How well do first-principles methods describe SrPt4Ge12 (Im-3)?

Superconducting temperature: lab: 5.1 K (filled skutterudite) | calculated: r2SCAN, by McMillan's formula 8.2 K; PBEsol + SOC 4.8 K; r2SCAN, by Allen and Dynes formula 8.7 K; r²SCAN 8 K; PBEsol + SOC, by McMillan's formula 5.3 K; PBEsol + SOC, by Allen and Dynes formula 5.5 K
Debye temperature: lab: 220 K (filled skutterudite, calorimetric, specific heat); 198 K (polycrystal, calorimetric, T^3 term of low-temperature heat capacity) | calculated: r²SCAN 169 K
Band gap: lab: 0 eV (filled skutterudite, a metal, no gap) | calculated: r²SCAN 0.00 eV
Electron-phonon coupling: lab: 0.7 (polycrystal, by McMillan's formula, McMillan formula from Tc and calorimetric Debye temperature); 0.71 (polycrystal, by McMillan's formula, McMillan formula from Tc and calorimetric Debye temperature) | calculated: r²SCAN 1.04; PBEsol + SOC 0.83
Lattice constant a: lab: 8.66 Å (filled skutterudite); 8.651 Å (295 K, powder X-ray diffraction) | calculated: r²SCAN 8.682 Å